DFT results

Calculations on In₄Ga₂PAs₅ (space group C2) (+0.75% (001) biaxial strain) with PBE yield a strain energy of 0.748 meV per atom and a half-trace of the in-plane stress tensor (compression negative) of 0.583 GPa.
Calculations on w-AlN (+2% uniaxial deformation along [0001]) with BLYP (remark: without LO-TO splitting) yield a highest phonon wavenumber at q = 0 (without LO–TO splitting) of 692 1/cm. When AlN (F-43m) is measured, the highest zone-centre phonon is 646 cm⁻¹ (film, infrared spectroscopic ellipsometry).
Calculations on NbSnS₂Se₂ (space group P-6m2) (external pressure of 6 GPa) with TPSS (remark: doubtful) yield an electronic density of states at the Fermi level N(EF) of 0.437 states/eV per atom.
Calculations on Ta₃SnSe₆ (space group P6₃/mcm) with MACE-MPA-0 (machine-learned potential) yield a minimum optical phonon frequency ω_min at the Γ point (imaginary modes negative) of 23.93 1/cm.
With PBE, we obtain for Bi2FeAlO6 (space group R-3) (+1% biaxial strain in the (0001) plane) a largest local magnetic moment (spin contribution) of 3.977 μ_B, a strain energy of 2.100 meV per atom and a half-trace of the in-plane stress tensor (compression negative) of 3.111 GPa.
With HSE06@PBE, we obtain for orthorhombic Ag₂SO₄ (space group Fddd) a calculated smallest valence-to-conduction band gap at the same k-point of 3.221 eV.
With r²SCAN, we obtain for NbNiCo₂ (space group P4/mmm) (in the NbRhCo₂ lattice) a DOS within ~0.2 eV of EF of 0.343 states/eV per atom, a mean Fermi speed of 3.523 10⁵ m/s, a degree of spin polarisation around EF of -75.00 % and a largest local magnetic moment (spin contribution) of 0.775 μ_B.
Calculations on ordered Sn₀.₅Ge₀.₅O₂ (space group Cmmm) (+1% uniaxial deformation along [100]) with CHGNet 0.3.0 (machine-learned potential) yield a strain energy of 0.995 meV per atom and an applied uniaxial stress (σ > 0 for tension) of 2.811 GPa.
Calculations on ordered Mg₀.₅Cd₀.₅SnO₃ (space group R3) (under biaxial strain of +3% in the (0001) plane, other dimensions fixed) with HSE06@PBE yield a calculated smallest valence-to-conduction band gap at the same k-point of 2.792 eV.
Calculations on AgInSeTe (space group I2₁2₁2₁) (-2.4% (001) biaxial strain) with PBE yield a strain energy of 4.377 meV per atom and a half-trace of the in-plane stress tensor (compression negative) of -0.937 GPa.
Calculations on ordered Sr₀.₅Ca₀.₅HfO₃ (space group Cmmm) with r²SCAN yield an effective mass of electrons of 0.53 mₑ.
Calculations on ordered In₀.₇₅Ga₀.₂₅Te₀.₅Se₀.₅ (space group P3m1) (-3% uniaxial deformation along [1-100]) with HSE03 yield a calculated band gap of 0.86 eV.
Calculations on a sheet of GeSb2Te4 with revTPSS (remark: doubtful) yield an electron affinity χ of 4.11 eV.
With PBE+D3(BJ), we obtain for cubic AlSb (-0.5% uniaxial deformation along [111]) a hole effective mass mh* harmonically averaged over directions of 0.180 mₑ. Experimentally, unstrained AlSb (F-43m) has a hole mass of 0.4 m_e.
Calculations on ordered LiTa₀.₅Nb₀.₅O₃ (space group R3) (under biaxial strain of +2% in the (0001) plane, other dimensions fixed) with PBE yield a calculated band gap of 3.46 eV.
Calculations on ordered SnPb₂Se₁.₅Te₁.₅ (space group Cm) with PBE yield a cell volume per atom of 32.7 A^3/atom.
Calculations on Mg₃GeO₄ (space group Cm) (-3% (010) biaxial strain) with rev-vdW-DF2 yield a first-shell Ge bond distance (max.) of 1.904 Å and an ε⊥ (normal to the (010) plane) of 1.653 %.
Calculations on CuAu-ordered In₀.₅Ga₀.₅Sb (space group P-4m2) (under uniaxial strain of +2.4% in the [100] direction, other dimensions fixed) with PBEsol (remark: without LO-TO splitting) yield a highest phonon wavenumber at q = 0 (without LO–TO splitting) of 198 1/cm.
Calculations on FePd (space group R-3m) (-2% (0001) biaxial strain) with LDA yield a DOS within ~0.2 eV of EF of 0.802 states/eV per atom, a mean Fermi speed of 4.199 10⁵ m/s, a degree of spin polarisation around EF of -55.11 % and a largest local magnetic moment (spin contribution) of 2.720 μ_B. In the lab, unstrained FePd (CuAu type, P4/mmm) shows an ordered moment of 2.9 μB (for Fe, ordered state).
Calculations on tetragonal BaO₂ (space group I4/mmm) with PBEsol yield a cell volume per atom of 16.0 A^3/atom. Measurements on BaO2 (I4/mmm) find a volume of 16.52 Å³/atom (diffraction).
Calculations on Cs4CaNi3F12 (space group R-3m) with PBE+U yield a magnetic moment of 0.30 Bohr magnetons per atom.
With PBE, we obtain for a two-dimensional crystal of Sn₂Si₄As₃P₃ a formation enthalpy of -0.03 eV/atom.
With GFN1-xTB (tight binding), we obtain for Pb₃SnSe₄ (space group P4/mmm) an arithmetic mean of the Voigt and Reuss shear moduli of 48.31 GPa, a Young's modulus (Voigt–Reuss–Hill average) of 124.5 GPa, an elastic stiffness coefficient c11 of 167.7 GPa, an elastic stiffness coefficient c12 of 134.2 GPa, an elastic stiffness coefficient c13 of -2.67 GPa and an elastic stiffness coefficient c33 of 290.3 GPa.
Calculations on Cd4S2SeTe (space group P4mm) with rev-vdW-DF2 yield a cell volume per atom of 23.3 A^3/atom.